DFT results

* AsZn in #61, on the r2SCAN structure: HSE06 with spin-orbit coupling calculated energy gap 0.90 eV [measured: band gap = 0.9 eV (diffuse reflectance)]
* As2BaMn2 in #139: vdW-DF-cx calculated energy gap 0.00 eV [measured: band gap = 0.86 eV (single crystal, infrared transmission)]
* hexagonal CuS, on the r2SCAN structure: HSE06 with spin-orbit coupling calculated energy gap 0.00 eV
* AgAlTe2 in #122, on the r2SCAN+rVV10 structure: r²SCAN+rVV10's gap plus its shift to 300 K, by r²SCAN's harmonic phonons, and in part a learned potential's expansion of a structure that it relaxed and DFT didn't calculated energy gap 1.59 eV [measured: band gap = 2.27 eV (chalcopyrite, 300 K)]
* ClInS4Sb2 in #12: HSE06 calculated energy gap 2.30 eV [measured: band gap = 1.8 eV (UV-vis diffuse reflectance)]
* rock-salt MnS: HSEsol calculated energy gap 2.73 eV
* H3KO6Se2 in #60, on the r2SCAN+rVV10 structure: HSE06 calculated energy gap 6.08 eV [measured: optical gap = 4.88 eV (single crystal, 293 K, optical absorption edge)]
* ClNa3O4W in #129: r²SCAN+D3 calculated energy gap 5.32 eV
* Ag3VO4 in C2/c, on the r2SCAN structure: HSE06 calculated energy gap 2.04 eV
* BaO8SeV2 in #62, on the r2SCAN structure: HSE06 calculated energy gap 3.24 eV [measured: band gap = 2.13 eV (powder, UV-vis diffuse reflectance)]
* Sr2YbNbO6 in P21/c: HSE06+D3 calculated energy gap 4.96 eV
* 1T-Te2Ti: HSEsol calculated energy gap 0.00 eV [measured: band gap = 0 eV (metallic, no gap)]
* hexagonal perovskite Ba5O15Ta4: HSEsol calculated energy gap 4.55 eV [measured: band gap = 4.5 eV (powder, diffuse reflectance)]
* Cu2O5S2Sc2Sr3 in #139: MS2 calculated energy gap 1.99 eV [measured: band gap = 3.3 eV (polycrystal, 295 K, diffuse reflectance)]
* YbCl2 in Pbca: PBE calculated energy gap 0.86 eV
* inverse spinel In2MgS4 in #74: LDA calculated energy gap 1.00 eV
* Cs2In2O16Te6 in #2: B3LYP calculated energy gap 4.73 eV
* 3R-AgInO2: AM05 calculated energy gap 0.32 eV [measured: band gap = 2.05 eV (3-layer polytype, powder, diffuse reflectance)]
* forsterite (Mg2SiO4) in Pnma, on the r2SCAN structure: B3LYP calculated energy gap 7.13 eV [measured: band gap = 8.7 eV (forsterite, 300 K, normal-incidence specular reflectance)]
* Na2O7Ti3 in #11, on the r2SCAN structure: an optimally tuned hybrid calculated energy gap 5.59 eV [measured: optical gap = 3.7 eV (pristine, undoped, UV-vis diffuse reflectance)]
* Mn2SiO4 in Pnma: SCAN calculated energy gap 2.19 eV
* chalcopyrite As2GeZn, on the r2SCAN structure: TASK calculated energy gap 1.04 eV [measured: band gap = 1.15 eV]
* chalcopyrite As2CdSn in #122: HSEsol calculated energy gap 0.25 eV [measured: band gap = 0.26 eV (chalcopyrite)]
* CsSbSe2 in #14: r²SCAN+D3 calculated energy gap 1.57 eV
* CoSb3 skutterudite, on the r2SCAN structure: r²SCANh calculated energy gap 0.84 eV [measured: band gap = 0.03 eV (skutterudite, ultraviolet photoemission spectroscopy)]
* RbTiO(AsO4) in Pna21: r²SCAN0 calculated energy gap 6.07 eV
* cubic Cl3CsPb, on the r2SCAN+rVV10 structure: PBEsol with ACBN0's U's calculated energy gap 2.80 eV
* CrO4Sr in #14: revTPSS calculated energy gap 2.89 eV [measured: optical gap = 2.45 eV (taken as an indirect gap, at an unstated temperature, by optical absorption, on a single crystal)]
* K2Hg(CN)4 in Fd-3m: PBE+D3 calculated energy gap 5.84 eV
* BaMn2Sb2 in #139: HSE06+D3 (remark: D3 may have made this false) calculated energy gap 0.61 eV [measured: band gap = 0.41 eV (tetragonal ThCr2Si2-type, four-probe electrical resistivity)]
* monoclinic Ag2Te: HSE06, corrected for spin-orbit coupling calculated energy gap 0.00 eV [measured: band gap = 0.06 eV]
* CuGa3K2Se6 in #15: MS2 calculated energy gap 1.52 eV